Zr4Co7Ge6 (space group Im-3m), Ca substituting for Zr, 1 in 8; r2SCAN; unit-cell parameter a 7.848 Å; average nearest-neighbor distance at the 12-coordinate dopant site 2.842 Å; ΔV/V (per-atom volumes) 0.872 %
Zn7Al (space group P-6m2), Cd substituting for Zn (site 3 of 3), 1 in 21; r2SCAN (remark: doubtful: the k-mesh, or the interpolation on it, may be too coarse); unit-cell parameter a 5.211 Å; lattice parameter c 5.210 Å; average nearest-neighbor distance at the 12-coordinate dopant site 2.914 Å; ΔV/V (per-atom volumes) 4.834 %
CuIrZn6 (space group Pmm2, No. 25), Hg incorporated on the Zn sublattice (site 1 of 4), site fraction 1/24; r2SCAN; unit-cell parameter a 4.277 Å; unit-cell edge length b 5.349 Å; lattice parameter c 4.801 Å; average nearest-neighbor distance at the 12-coordinate dopant site 2.762 Å; ΔV/V (per-atom volumes) 2.094 %
WMoS2Se2 (space group Pmn21), Ta substituting for W, 1 in 4; r²SCAN+rVV10; unit-cell parameter a 3.263 Å; unit-cell edge length b 12.78 Å; lattice parameter c 5.641 Å; average nearest-neighbor distance at the 6-coordinate dopant site 2.495 Å; ΔV/V (per-atom volumes) 0.380 %
ordered Cd0.25Mg0.5Zn0.25S (space group C2, No. 5); r2SCAN; unit-cell parameter a 7.971 Å; unit-cell edge length b 11.30 Å; lattice parameter c 5.636 Å; ρ 3.280 g/cm3; mean nearest-neighbor separation 2.398 Å; mean separation ⟨d⟩ between magnesium and its 4 closest neighbors 2.443 Å
Rb2NbO3F, (100) film, about 10 Å thick; PBEsol; unit-cell parameter a 3.987 Å; unit-cell edge length b 14.41 Å; mean nearest-neighbor separation 2.191 Å; height difference Δz between the highest and lowest atoms 8.402 Å
CdIr8Mo23 (space group I-4m2, No. 119); r2SCAN; unit-cell parameter a 9.944 Å; lattice parameter c 9.993 Å
Br2PdSe6 (space group P-1, No. 2), Te incorporated on the Br sublattice, site fraction 1/6; r²SCAN+D3(BJ); unit-cell parameter a 4.373 Å; unit-cell edge length b 7.582 Å; lattice parameter c 8.000 Å; mean dopant–nearest-neighbour distance 2.585 Å; ΔV/V (per-atom volumes) -0.358 %
As2CaTa (space group R-3m, No. 166); r2SCAN; unit-cell parameter a 3.786 Å; lattice parameter c 20.39 Å
CoSiY (space group P4/nmm, No. 129); r2SCAN; unit-cell parameter a 3.877 Å; lattice parameter c 6.998 Å
HfIrRhSc (space group F-43m, No. 216); r2SCAN; unit-cell parameter a 6.475 Å
Rh2RuSc4Sn (space group R-3m, No. 166); r2SCAN; unit-cell parameter a 4.632 Å; lattice parameter c 23.15 Å
Al5Ba4 (space group P6_3/mmc, No. 194), Cs incorporated on the Ba sublattice (10-fold site), site fraction 1/16; r2SCAN; unit-cell parameter a 6.075 Å; lattice parameter c 18.29 Å; average nearest-neighbor distance at the 10-coordinate dopant site 3.924 Å; ΔV/V (per-atom volumes) 1.050 %
Fe4Ni5 (space group Immm, No. 71); PBEsol; unit-cell parameter a 2.522 Å; unit-cell edge length b 8.803 Å; lattice parameter c 8.810 Å; ρ 8.775 g/cm3; mean nearest-neighbor separation 2.410 Å; shortest interatomic distance 2.345 Å
Ti3Ru4Al (space group Pmmm), Fe substituting for Ru (next to 4 Al and 4 Ti), 1 in 16; r2SCAN; unit-cell parameter a 3.050 Å; unit-cell edge length b 4.288 Å; lattice parameter c 8.577 Å; average nearest-neighbor distance at the 8-coordinate dopant site 2.573 Å; ΔV/V (per-atom volumes) -0.698 %
ordered Sn0.5GeSi1.5N4 (space group R3m, No. 160), Pb incorporated on the Ge sublattice (4-fold site), site fraction 1/4; r2SCAN; unit-cell parameter a 5.802 Å; lattice parameter c 14.34 Å; average nearest-neighbor distance at the 4-coordinate dopant site 2.098 Å; ΔV/V (per-atom volumes) 3.883 %
Fe4GaGeIr2 (space group P-4m2, No. 115), Sn incorporated on the Ga sublattice, site fraction 1/4; PBEsol; unit-cell parameter a 4.151 Å; lattice parameter c 5.896 Å; average nearest-neighbor distance at the 8-coordinate dopant site 2.614 Å; ΔV/V (per-atom volumes) 1.636 %
germania (space group Pna2_1, No. 33); r2SCAN; unit-cell parameter a 5.147 Å; unit-cell edge length b 7.118 Å; lattice parameter c 5.052 Å
CoHfIrSc (space group F-43m, No. 216); r2SCAN; unit-cell parameter a 6.417 Å
Hf2Ni2Ti (space group C2/m, No. 12), Pd incorporated on the Ni sublattice, site fraction 1/14; r2SCAN (remark: doubtful: this method may have relaxed the cell to another structure than the given one); unit-cell parameter a 6.591 Å; lattice parameter c 3.457 Å; average nearest-neighbor distance at the 7-coordinate dopant site 2.692 Å
kesterite CZTSe, vanadium incorporated on the Cu sublattice (site 1 of 2), site fraction 1/8; r2SCAN; unit-cell parameter a 5.752 Å; lattice parameter c 11.40 Å; average nearest-neighbor distance at the 4-coordinate dopant site 2.486 Å; ΔV/V (per-atom volumes) 1.997 %
Al6CoCu2Ir (space group P3m1, No. 156), Au incorporated on the Ir sublattice, site fraction 1/4; r2SCAN; unit-cell parameter a 4.110 Å; lattice parameter c 10.03 Å; average nearest-neighbor distance at the 11-coordinate dopant site 2.683 Å; ΔV/V (per-atom volumes) 0.580 %
tungsten, substitutional La atom, 6.25% La doping; r2SCAN; unit-cell parameter a 3.202 Å; average nearest-neighbor distance at the 8-coordinate dopant site 2.811 Å; ΔV/V (per-atom volumes) 3.200 %
AlB2-type zirconium diboride, Ga incorporated on the B sublattice, site fraction 1/16; r2SCAN; unit-cell parameter a 3.223 Å; lattice parameter c 3.581 Å; average nearest-neighbor distance at the 3-coordinate dopant site 2.011 Å; ΔV/V (per-atom volumes) 4.383 %
ordered Sn0.4Ge0.6S0.4Se0.6 (space group Cm, No. 8), Ga incorporated on the Ge sublattice (site 1 of 3), site fraction 1/9; PBEsol; unit-cell parameter a 6.898 Å; unit-cell edge length b 3.951 Å; average nearest-neighbor distance at the 6-coordinate dopant site 2.769 Å; ΔV/V (per-atom volumes) -1.348 %
silver(III) oxide (space group Fdd2, No. 43); r2SCAN; unit-cell parameter a 10.49 Å; unit-cell edge length b 12.90 Å; lattice parameter c 3.696 Å; vs experimental value: a = 10.49, b = 12.869, c = 3.664 Å (diffraction, on the paper's own axes)
Mg2SSe (space group Pmmn); PBEsol; unit-cell parameter a 3.752 Å; unit-cell edge length b 5.323 Å; lattice parameter c 7.523 Å; ρ 3.529 g/cm3; mean nearest-neighbor separation 2.613 Å; shortest interatomic distance 2.588 Å
Sb2S2Se (space group R3m); r²SCAN+D3(BJ); unit-cell parameter a 3.929 Å; lattice parameter c 28.12 Å
TaPd2 (space group Immm), Pb substituting for Pd, 1 in 18; r2SCAN; unit-cell parameter a 2.854 Å; unit-cell edge length b 3.930 Å; lattice parameter c 8.473 Å; average nearest-neighbor distance at the 12-coordinate dopant site 2.883 Å; ΔV/V (per-atom volumes) 1.968 %
C15 Ir2Pu, La incorporated on the Pu sublattice, site fraction 1/8; PBEsol; unit-cell parameter a 7.500 Å; average nearest-neighbor distance at the 16-coordinate dopant site 3.187 Å; ΔV/V (per-atom volumes) 0.882 %
Co2GaGe2 (space group P-3m1, No. 164); r2SCAN; unit-cell parameter a 4.054 Å; lattice parameter c 4.718 Å
Al6CoSi2 (space group P-62m, No. 189), Ge incorporated on the Si sublattice, 8.33% Ge doping; r2SCAN; unit-cell parameter a 6.561 Å; lattice parameter c 3.656 Å; average nearest-neighbor distance at the 9-coordinate dopant site 2.715 Å; ΔV/V (per-atom volumes) 0.172 %